molybdenum diarsenide (Pa-3)
functional: MS0
average DOS within approximately ±0.4 eV of the Fermi level: 0.662 states/eV per atom
spin polarization near EF: 50.78 %
largest local spin magnetic moment μ_spin: 2.143 μ_B

SrScZn2Ga2 (P-3m1)
functional: r²SCAN
lowest optical phonon frequency at Γ (imaginary shown as negative): 88.99 cm^-1

TaSTe (F-43m)
functional: mBEEF
average DOS within approximately ±0.4 eV of the Fermi level: 0.600 states/eV per atom

Ca2InSbO6 (C2/m), -0.8% (100) biaxial strain
functional: GGA-PBEsol
volume per atom: 12.5 Å3/atom

MgRhZn (Amm2), +3% (100) biaxial strain, out-of-plane dimension fixed
functional: PET-OMAD-S (machine-learned potential)
remark: without LO-TO splitting
top zone-centre optical mode: 311 cm^-1

NbVO5 (Pmn21), +2.4% (001) biaxial strain
functional: DSH
calculated band gap Eg: 4.50 eV

Pt2Pd2Co3Ni (C2/m)
functional: EAM (force field)
Hill shear modulus: 63.31 GPa
Hill-averaged Young's modulus: 173.0 GPa
highest Γ-point phonon frequency of the simulation cell: 275.6 cm^-1
Poisson's ratio (Hill): 0.366
polycrystalline P-wave velocity: 4.720 km/s
transverse wave speed cT in a polycrystalline solid: 2.167 km/s

barium indate (Ima2), +1% (001) biaxial strain
functional: GGA-PBEsol
remark: without LO-TO splitting
top zone-centre optical mode: 620 cm^-1

SrCa2CuN (P4/mmm)
functional: LDA
average DOS within approximately ±0.2 eV of the Fermi level: 0.582 states/eV per atom

BeCd3Te4 (I-42m)
functional: GGA-PBEsol
Hill shear modulus: 18.23 GPa
Hill-averaged Young's modulus: 48.27 GPa
elastic tensor component C11: 61.79 GPa
elastic tensor component C12: 37.82 GPa
elastic tensor component C13: 37.74 GPa

Rb4HClBr2 (P2/m), -3% uniaxial strain parallel to [001]
functional: LDA
volume per atom: 32.9 Å3/atom

YInSTe (R3m)
functional: GGA-PBEsol
directional harmonic mean hole mass ⟨1/mh*⟩⁻¹: 0.231 m₀
Hill shear modulus: 16.64 GPa
Hill-averaged Young's modulus: 42.93 GPa
elastic tensor component C11: 61.97 GPa
elastic tensor component C12: 22.56 GPa

Cr8AlIn (P-1)
functional: HSE
remark: not the ground state; doubtful
E_f: 0.94 eV atom⁻¹

L21 TiRu2Sn
functional: HSEsol
lowest optical phonon frequency at Γ (imaginary shown as negative): 224.6 cm^-1

MgZnCd2Te4 (Cm), +3% (010) biaxial strain, out-of-plane dimension fixed
functional: PET-MAD-S 1.6 (machine-learned potential)
strain energy: 16.04 meV atom⁻¹
average in-plane stress (tensile positive): 2.448 GPa

HgSiF6 (R-3)
functional: r²SCAN
lowest optical phonon frequency at Γ (imaginary shown as negative): 112.3 cm^-1
direction-averaged optical dielectric constant: 2.377
n∞ (orientational average): 1.542
signed birefringence (nε − nω): 0.013

Pt2CuAu (I4/mmm), keeping the Pt2CuZn lattice
functional: HSE
calculated band gap Eg: 0.00 eV

Sc2InAlN4 (R3m)
functional: GGA-PBEsol
lowest optical phonon frequency at Γ (imaginary shown as negative): 111.9 cm^-1
direction-averaged optical dielectric constant: 9.007
n∞ (orientational average): 3.001

VSn3S5Se3 (Pm)
functional: vdW-DF-cx
remark: doubtful: it includes the strain energy of another functional's geometry
E_f: -0.52 eV atom⁻¹

scheelite-type scandium vanadate, -2% (110) biaxial strain
functional: GGA-PBEsol
volume per atom: 10.1 Å3/atom
observed: unstrained ScVO4 (I41/amd): volume 11.79 Å³/atom (296 K, diffraction)

Mg4PdAg2 (R-3m)
functional: GGA-PBEsol
compression modulus: 65 GPa

NbAsP (P4/nmm)
functional: GGA-PBEsol
lowest optical phonon frequency at Γ (imaginary shown as negative): 119.4 cm^-1
phonon-limited basal-plane resistivity at 300 K: 31.47 uOhm cm
phonon-limited resistivity along the c axis at 300 K: 55.38 uOhm cm
electron-phonon coupling strength λ: 0.713
electronic MFP λe (T = 300 K): 3.673 nm

cubic BaMoO3, +3.6% (001) biaxial strain, out-of-plane dimension fixed
functional: PBEsol+U
remark: without LO-TO splitting
top zone-centre optical mode: 517 cm^-1

magnesium sulfide (C2/m)
functional: AFQMC
cohesive energy of the solid: 3.849 eV atom⁻¹
observed: MgS (Fm-3m): cohesive energy 739 kJ/mol (heats of formation)